Calculated properties

DFT (PBEsol) gives L10 AgAu in P4/mmm an atomic volume of 16.9 Å3/atom. DFT (PBE) predicts that ZrSi<sub>2</sub>O<sub>6</sub> in C222, #21 (uniaxial ε_[100] = +2%, ε<sub>⊥</sub> = 0) has an average nearest-neighbor distance ⟨d<sub>NN</sub>⟩ of 1.675 Å, a smallest first-neighbour distance of oxygen of 1.638 Å and a longest O–neighbour distance in the first coordination sphere of 1.639 Å. SevenNet-l3i5 (machine-learned potential) gives CaSnZr<sub>2</sub>S<sub>6</sub> in P4/mmm, #123 (remark: without LO-TO splitting) a maximum zone-center phonon frequency (no LO-TO splitting) of 432 cm-1. DFT (PBE) gives CSi<sub>7</sub> in Amm2, #38 (uniaxial [010] strain of -1%) a N(E) within ~0.2 eV of E<sub>F</sub> of 0.089 states/eV per atom. Buckingham (force field) gives anatase TiO<sub>2</sub> (+4.5% shear deformation between [110] and [001]) an energy relative to the unstrained structure of 1.839 meV/atom and a shear stress of 1.178 GPa. rVV10 predicts that Cd<sub>2</sub>SSe in Pmmn, #59 (at a pressure of 1.5 GPa) has a density of 6.307 g/cm3, an average nearest-neighbor distance ⟨d<sub>NN</sub>⟩ of 2.734 Å and a ⟨d<sub>NN</sub>⟩ (Cd site, 3-fold coordination) of 2.779 Å. DFT (PBE) gives Ni<sub>6</sub>Si<sub>2</sub>Ge in P-6, #174 (at a pressure of 15 GPa) a N(E) within ~0.2 eV of E<sub>F</sub> of 0.353 states/eV per atom. DFT (PBEsol) gives SrSnO<sub>2</sub> in P4mm, #99 a conduction-band effective mass of 0.38 m_0. DFT (r2SCAN) predicts that Mn2SeSO8 in Amm2 (spins ferromagnetic) has an atomic volume of 12.6 Å3/atom. SCAN predicts that HfZrCN in P2/m, #10 (initial structure: P2/m, variant 1) (remark: doubtful: it includes the strain energy of another functional's geometry) has an E<sub>form</sub> of -1.59 eV atom⁻¹. PBE+D3(BJ) gives MgCd<sub>2</sub>Zn<sub>2</sub>O<sub>5</sub> in R3m, #160 (remark: doubtful) a lowest zone-center optical phonon frequency (negative if imaginary) of 25.07 cm-1. GFN1-xTB (tight binding) gives V<sub>5</sub>CN<sub>4</sub> in R-3m, #166 an atomic volume of 8.4 Å3/atom. SCAN gives PdTe<sub>2</sub> in P-3m1, #164 (at a pressure of 3 GPa) an atomic volume of 23.0 Å3/atom. As measured, PdTe2 (P-3m1) at ambient pressure has a volume of 23.90 Å³/atom (113 K, diffraction). DFT (PBE) predicts that CdZn3S3Se in Cm (-0.8% biaxial strain in the (001) plane) has a lowest zone-center optical phonon frequency (negative if imaginary) of 50.99 cm-1, an average electronic part of the relative permittivity of 6.248 and a mean long-wavelength refractive index of 2.500. DFT (PBEsol) gives Ge<sub>5</sub>Si<sub>9</sub> in R3m, #160 (biaxial ε<sub>∥</sub> = -1.5%, (0001) plane) an atomic volume of 20.4 Å3/atom. DFT (PBE) predicts that MgZn<sub>4</sub>O<sub>5</sub> in I-4m2, #119 has a conduction-band effective mass of 0.19 m_0. DFT (PBEsol) predicts that Pb3ZrTi2O9 in Pm (+3.6% biaxial strain in the (001) plane, other dimensions held) has an average nearest-neighbor distance ⟨d<sub>NN</sub>⟩ of 2.022 Å, a smallest first-neighbour distance of oxygen of 1.747 Å and a longest O–neighbour distance in the first coordination sphere of 2.269 Å. rVV10 gives GeO in Cmce, #64 a conduction-band effective mass of 0.38 m_0. DFT (PBEsol) predicts that low-temperature Li<sub>3</sub>AsO<sub>4</sub> has an E<sub>form</sub> of -1.97 eV atom⁻¹. In the lab, it shows a formation enthalpy of -1702 kJ/mol (298 K, Barin's thermochemical tables). PET-OMat-S+D3(BJ) (machine-learned potential) predicts that C40 CrSi<sub>2</sub> (uniaxial [0001] strain of +1.2%) has an atomic volume of 11.5 Å3/atom. As measured, unstrained CrSi2 (P6422) has a volume of 12.02 Å³/atom (diffraction). GFN1-xTB (tight binding) predicts that ZrS<sub>2</sub> in Fm-3m, #225 has an atomic volume of 20.4 Å3/atom. PET-MAD-S 1.6 (machine-learned potential) gives InGa5AlSb7 in R3m a shear modulus (VRH average) of 26.53 GPa, a Hill-averaged Young's modulus of 67.05 GPa, an elastic stiffness constant C<sub>11</sub> of 87.23 GPa, an elastic stiffness constant C<sub>12</sub> of 29.23 GPa, an elastic stiffness constant C<sub>13</sub> of 24.39 GPa and an elastic stiffness constant C<sub>33</sub> of 95.39 GPa. rigid-ion Morse (force field) predicts that GeSi<sub>2</sub>O<sub>6</sub> in C2, #5 has an atomic volume of 13.7 Å3/atom. PET-MAD-S 1.6 (machine-learned potential) gives D022 NbPd<sub>3</sub> in I4/mmm, #139 an atomic volume of 15.3 Å3/atom. As measured, it has a volume of 14.90 Å³/atom (diffraction). DFT (PBE) predicts that Ca<sub>2</sub>Mn<sub>2</sub>N in P4/mmm, #123 (ε<sub>biax</sub> = +1% in the (001) plane, all other strains zero) has a N(E) within ~0.4 eV of E<sub>F</sub> of 0.817 states/eV per atom, an energy relative to the unstrained structure of 1.437 meV/atom and a mean in-plane stress (negative in compression) of 1.085 GPa. SevenNet-l3i5 (machine-learned potential) gives HfTa3C2N2 in P3m1 an elastic stiffness constant C<sub>44</sub> of 70.09 GPa. HSE06@PBE gives 6H-ZnS a calculated minimum direct energy gap of 3.171 eV. As measured, it has a band gap of 3.84 eV (6H). Stillinger-Weber (force field) gives Hg<sub>3</sub>Zn<sub>2</sub>SeTe<sub>4</sub> in R3m, #160 (biaxial ε<sub>∥</sub> = -1.5%, (0001) plane) an energy relative to the unstrained structure of 3.130 meV/atom and a mean in-plane stress (negative in compression) of -1.081 GPa. DFT (PBE) gives EuGa<sub>3</sub>Al in I4mm, #107 (uniaxial [001] strain of +2.4%) an atomic volume of 21.1 Å3/atom. DFT (PBEsol) gives GaAl<sub>4</sub>Sb<sub>5</sub> in R3m, #160 (remark: doubtful) a static relative permittivity of 14.3. PET-OMAD-S (machine-learned potential) gives WSiC<sub>2</sub> in Pmn2<sub>1</sub>, #31 (biaxial ε<sub>∥</sub> = +0.75%, (010) plane) an atomic volume of 11.6 Å3/atom. r2SCAN+D3(BJ) gives 1T-HfSe2 in P-3m1 a calculated E<sub>g</sub> of 0.81 eV. Experiment gives HfSe2 (P-3m1) a band gap of 1.13 eV (1T octahedral layered).